Calculated properties

| Compound | Symmetry | Case | Functional | Remark | Result | measured |
|---|---|---|---|---|---|---|
| ZrSnS₂Te₂ | No. 156 | substitutional tantalum on the zirconium site, 1/4 substitution | PBE+D3(BJ) | - | density of states within about 0.4 eV of the Fermi level 0.410 states/eV per atom | - |
| alpha-Ti | P63/mmc | neutral C interstitial, 36-atom cell | PBE | doubtful: the result may have an error that comes from the set-up or the analysis | density of states within about 0.4 eV of the Fermi level 1.184 states/eV per atom | - |
| TiRu₂Al | No. 123 | - | r²SCAN | - | density of states within about 0.4 eV of the Fermi level 0.517 states/eV per atom | - |
| tetragonal Fe2B | I4/mcm | - | r²SCAN | - | density of states within about 0.4 eV of the Fermi level 0.469 states/eV per atom; spin polarisation near the Fermi level -39.78 %; largest spin moment on one atom 2.417 μB | ordered moment = 1.9 μB (tetragonal CuAl2-type, for Fe) |
| CdGeN₂ (cadmium germanium nitride) | No. 156 | substitutional aluminum on the germanium site, +1% biaxial strain in the (0001) plane (indexed on the ordered cell), 25% Al doping | PBE | - | density of states within about 0.4 eV of the Fermi level 0.232 states/eV per atom | - |
| Heusler TiCo₂Sn | No. 225 | substitutional indium on the tin site, 1/8 substitution | PBEsol | - | density of states within about 0.4 eV of the Fermi level 0.557 states/eV per atom; spin polarisation near the Fermi level 9.47 %; net spin moment of the cell 14.97 μB; largest spin moment on one atom 0.974 μB | - |
| fcc silver | - | neutral interstitial carbon atom, 27-atom supercell | PBE | doubtful | density of states within about 0.4 eV of the Fermi level 0.296 states/eV per atom | - |
| YCuAs₂ | No. 129 | - | r²SCAN | - | density of states within about 0.4 eV of the Fermi level 0.225 states/eV per atom | - |
| Tl₂WCl₆ | No. 225 | - | PBE | doubtful | density of states within about 0.4 eV of the Fermi level 0.768 states/eV per atom | - |
| HgMnO₃ | No. 221 | neutral manganese vacancy, 40-atom supercell | PBE | doubtful | density of states within about 0.4 eV of the Fermi level 0.548 states/eV per atom; spin polarisation near the Fermi level 60.49 % | - |
| NbWS3Se | P3m1 | neutral Nb-on-Se antisite, under +2% of biaxial strain in the (0001) plane, 24-atom cell | PBE+D3(BJ) | - | density of states within about 0.4 eV of the Fermi level 0.315 states/eV per atom | - |
| hexagonal nickel(II) sulfide | - | - | WC | - | density of states within about 0.4 eV of the Fermi level 0.722 states/eV per atom | - |
| Fe₇Co | No. 229 | - | LDA | - | density of states within about 0.4 eV of the Fermi level 0.925 states/eV per atom; spin polarisation near the Fermi level 9.58 %; largest spin moment on one atom 2.331 μB | - |
| Co₃NiSi₄ | No. 146 | substitutional platinum on the nickel site, 1/4 substitution | PBEsol | - | density of states within about 0.4 eV of the Fermi level 0.344 states/eV per atom | - |
| HfTaNbC₃ | No. 107 | - | PBEsol | - | density of states within about 0.4 eV of the Fermi level 0.317 states/eV per atom | - |
| Ti2Ni2GePt | Pmn21 | - | PBEsol | - | density of states within about 0.4 eV of the Fermi level 0.765 states/eV per atom | - |
| PdCu₇ | No. 47 | substitutional cadmium on the copper site (site 4 of 4), doped with 14.3% cadmium | LDA | - | density of states within about 0.4 eV of the Fermi level 0.303 states/eV per atom | - |
| Ti₂CSn MAX phase | No. 194 | - | r²SCAN+rVV10 | - | density of states within about 0.4 eV of the Fermi level 0.473 states/eV per atom | - |
| WRuO₄ | No. 113 | - | PBEsol | - | density of states within about 0.4 eV of the Fermi level 0.285 states/eV per atom | - |
| TiAl3O6 | R3 | neutral Al vacancy (site 3 of 3), 40-atom cell | PBEsol | doubtful | density of states within about 0.4 eV of the Fermi level 0.148 states/eV per atom; spin polarisation near the Fermi level 68.58 % | - |
| HfTi₂N₃ | No. 139 | substitutional molybdenum on the hafnium site, 1/5 substitution | r²SCAN | - | density of states within about 0.4 eV of the Fermi level 0.381 states/eV per atom | - |
| FeNiB₂ | No. 31 | substitutional sulfur on the boron site (next to 2 B, 3 Fe and 4 Ni), 1/16 substitution | PBEsol | - | density of states within about 0.4 eV of the Fermi level 0.521 states/eV per atom | - |
| PtNiSiGe | No. 99 | - | PBE | doubtful: the average over energy may be far from the value at the Fermi level itself, and can even change the other way | density of states within about 0.4 eV of the Fermi level 0.261 states/eV per atom | - |
| Ta₂WMoP₄ | No. 8 | substitutional arsenic on the phosphorus site (next to 2 Mo and 4 Ta), doped with 25% arsenic | r²SCAN+rVV10 | - | density of states within about 0.4 eV of the Fermi level 0.408 states/eV per atom | - |
| Cd₂SSe | No. 129 | - | r²SCAN | - | density of states within about 0.4 eV of the Fermi level 0.111 states/eV per atom | - |
| CsCl-type MnRh | - | - | PBE | - | density of states within about 0.4 eV of the Fermi level 0.750 states/eV per atom; spin polarisation near the Fermi level 67.74 %; largest spin moment on one atom 3.322 μB | MnRh (tetragonal CuAu (L1_0) type, P4/mmm): ordered moment = 2.3 μB (for Mn, 77 K, neutron diffraction) |
| Zr₃CN | No. 161 | neutral carbon vacancy, 30-atom supercell | r²SCAN | - | density of states within about 0.4 eV of the Fermi level 0.614 states/eV per atom | - |
| TaNbC₂ | No. 187 | substitutional phosphorus on the carbon site (next to 3 Nb and 3 Ta), 6.25% P-doped, under +1.5% (0001) epitaxial strain | BLYP | - | density of states within about 0.4 eV of the Fermi level 0.694 states/eV per atom | - |
| SnPb2CGe2 | P3m1 | - | PBE | - | density of states within about 0.4 eV of the Fermi level 0.260 states/eV per atom | - |
| MnFe5 | P-3m1 | Cr substituting for Fe (next to 6 Fe and 2 Mn), 20% Cr | AM05 | doubtful | density of states within about 0.4 eV of the Fermi level 0.953 states/eV per atom; spin polarisation near the Fermi level 7.52 %; net spin moment of the cell 8.467 μB; largest spin moment on one atom 2.008 μB | - |
| CaCoAuAl₉ | No. 187 | substitutional silicon on the aluminum site (10-fold site), 1/18 substitution | r²SCAN | - | density of states within about 0.4 eV of the Fermi level 0.369 states/eV per atom | - |
| PtCu₃Sn₄ | No. 10 | substitutional zinc on the copper site (site 3 of 3), doped with 16.7% zinc | LDA | - | density of states within about 0.4 eV of the Fermi level 0.393 states/eV per atom | - |